Computed values

* ZrSn2F8 [#12], sheet, 2 layers: r2SCAN+rVV10 electron affinity (EA) 2.21 eV
* HfZrCuSi4 [Cmcm], (001) surface, 3.7 Å film: HISS calculated bandgap energy 0.00 eV
* Zn5CdS4Te2 [#156], bismuth on the tellurium site (BiTe) (site 1 of 2), 1 in 8: DFT-PBEsol (remark: doubtful: the moment doesn't fit the electron count, so bands are partly filled on this k-mesh) net spin magnetic moment per cell 0.683 μ_B, maximum spin magnetic moment on a single atom 0.137 μ_B
* In4NPAs2 [#25], germanium on the phosphorus site (GeP), 1 in 4: DFT-r2SCAN substitutional energy 1.50 eV
* anti-B-sesquioxide-type Mg3N2 [#12]: DFT-r2SCAN formation energy from the elements -0.83 eV atom⁻¹ [measured: Mg3N2 (Ia-3): formation enthalpy = -115.2 kcal/mol (298 K)]
* PdCoY4 (001) [#15], 10.2 Å film: DFT-HSE06 density of states within about 0.2 eV of the Fermi energy 0.769 states/eV per atom
* ZnCaO2 (001) [#62], 16.0 Å film: DFT-r2SCAN E_vac − E_VBM 6.16 eV
* Ba2SrCl6 [P-62m], S substituting for Cl (12-fold site), 5.56% S: DD-r2SCANH (remark: doubtful) calculated maximum bandgap in the neighbourhood of the Fermi energy 3.789 eV
* ordered Hf0.5Zr0.5S0.5Se1.5 [#8], sheet, 1 layer: rev-vdW-DF2 formation energy from the elements -1.38 eV atom⁻¹
* Mn5Al8 [R3m], Cu substituting for Al (next to 8 Al and 4 Mn), 1 in 16: DFT-r2SCAN (remark: doubtful) density of states within about 0.4 eV of the Fermi energy 0.507 states/eV per atom, spin polarization ratio near the Fermi energy -36.32 %, maximum spin magnetic moment on a single atom 3.782 μ_B
* ZnFeLa2C [#123]: MGGAC density of states within about 0.4 eV of the Fermi energy 0.601 states/eV per atom
* CoUAs2 (100) [#129], 3.9 Å film: LDA+SOC (remark: doubtful) E_vac − EF 4.90 eV
* AgPdF4 (100) [#12], 10.7 Å film: DFT-HSE06 (remark: doubtful: it includes the strain energy of another functional's geometry) γ_surf 0.04 J m-2
* Sr2Cu2Zn [Immm], (100) surface, 6.3 Å film: HISS E_vac − EF 2.66 eV
* CuCoRu, (10-10) film, about 9 Å thick, with Pt for the outermost Cu: DFT-PBEsol magnetization M 0.56 Bohr magnetons per atom
* θ-Al2O3 [#12], rhenium on the aluminum site (ReAl) (4-fold site), 1 in 12: DFT-PBEsol calculated electronic gap between occupied and empty levels 0.879 eV
* Ni3Nb [#194]: DFT-PBEsol formation energy from the elements -0.31 eV atom⁻¹ [measured: Ni3Nb (Pmmn): formation enthalpy = -130 kJ/mol (give or take 0.049, by calorimetry)]
* cotunnite PbCl2 (001), 10.0 Å film: DFT-HSE06 calculated bandgap energy 3.79 eV [measured: bulk PbCl2 (orthorhombic, Pnma): band gap = 4.86 eV (5 K, from n=1 and n=2 excitons, assumed hydrogenic, exciton series)]
* La2GaAlSi4 [Amm2]: DFT-PBEsol calculated bandgap energy 0.00 eV
* Rh2O3 (100) [#60], 10.8 Å film: DFT-HSE06 calculated min. direct gap 2.177 eV [measured: bulk Rh2O3 (III, Pbca): band gap = 1.2 eV]
* ordered In0.6Al0.4P (010) [#12], 7.5 Å film: r2SCAN+SOC E_vac − EF 4.90 eV
* Zn2RuHf3 (110) [#123], 6.9 Å film: DFT-PBEsol density of states within about 0.2 eV of the Fermi energy 1.021 states/eV per atom
* orthorhombic InS, gallium on the sulfur site (GaS), 1 in 16: DFT-HSE06 (remark: doubtful) calculated maximum bandgap in the neighbourhood of the Fermi energy 0.237 eV, calculated electronic gap between occupied and empty levels 0.000 eV [measured: undoped InS (orthorhombic, Pnnm): band gap = 1.9 eV]
* Ni2Co3Rh (11-20) [#156], 5.1 Å film: DFT-PBEsol density of states within about 0.2 eV of the Fermi energy 1.450 states/eV per atom, spin polarization ratio near the Fermi energy -66.10 %, maximum spin magnetic moment on a single atom 1.990 μ_B
* MgTi2Mo [P4/mmm]: DFT-r2SCAN lattice constant a 3.246 Å, c-axis length 6.725 Å, crystallographic density Dx 5.063 g/cm3, mean nearest-neighbour distance 2.774 Å, shortest interatomic distance d_min 2.695 Å
* Zr4Al [I4/m], (110) surface, 14.9 Å film: DFT-r2SCAN γ_surf 2.07 J m-2
* AlGa3N3As [#8], neutral fluorine interstitial (F_i), 32-atom cell: WC density of states within about 0.4 eV of the Fermi energy 0.055 states/eV per atom
* Tl2CaO4 [#63]: DFT-HSE06 calculated maximum bandgap in the neighbourhood of the Fermi energy 1.071 eV, calculated electronic gap between occupied and empty levels 1.071 eV
* In3Pu [#221], neutral vacancy on the indium sublattice (VIn), 32-atom cell: BEEF-vdW density of states within about 0.4 eV of the Fermi energy 1.605 states/eV per atom, net spin magnetic moment per cell 0.000 μ_B, maximum spin magnetic moment on a single atom 5.528 μ_B
* In3Ga4PAs6 [Cm], Si substituting for Ga (site 3 of 4), 1 in 12: PET-MAD-S 1.6 (machine-learned potential) substitutional energy 0.96 eV
* PtGeTe [#29]: DFT-HSE06 calculated bandgap energy 0.34 eV
* CrMo2VN4 [#156], neutral vanadium antisite on the molybdenum site (site 1 of 2), 32-atom cell: DFT-PBEsol avg. 1NN radial relaxation around the defect (+ outward, − inward) -0.038 Å